Calculated properties

[AK13] Cd5Be2S6Se [No. 160]: average electron effective mass = 0.38 mₑ
[PBEsol] Ca2PI [No. 156] (remark: without LO-TO splitting): highest phonon wavenumber at q = 0 (without LO–TO splitting) = 258 cm-1
[PBEsol] MgTiCdGa [No. 47]: density = 6.062 g/cm³, nearest-neighbor distance averaged over all atoms = 2.836 Å, a = 3.939 Å, unit-cell parameter b = 4.080 Å, lattice parameter c = 4.334 Å, average distance from the Cd site to its 12 nearest neighbors = 2.913 Å
[PBEsol] MnFe2MgN [P4/mmm], -1% biaxial strain in the (001) plane: calculated E_g = 0.00 eV
[HSE06] Pd3CuO [No. 221]: density of states N(E) averaged over approximately E_F ± 0.2 eV = 0.390 states/eV per atom
[MACE-MPA-0 (machine-learned potential)] IrPtPdSi3 [No. 99] (remark: doubtful: it relaxed to a cell whose proportions differ from the given one's by over 8%): volume = 13.9 Å³ per atom
[PBEsol] Fr3HI2 [No. 164]: bulk elastic modulus = 9 GPa
[LDA] C18H10F2N2O4 [No. 2]: volume = 9.4 Å³ per atom; vs measured: volume = 10.92 Å³/atom (293 K, diffraction)